At the r2SCAN+rVV10 level, PbVO<sub>3</sub>Cl [Pnma] shows a calculated E<sub>g</sub>^dir of 2.39 eV. Measurements on it find a band gap of 2.25 eV (powder, diffuse reflectance).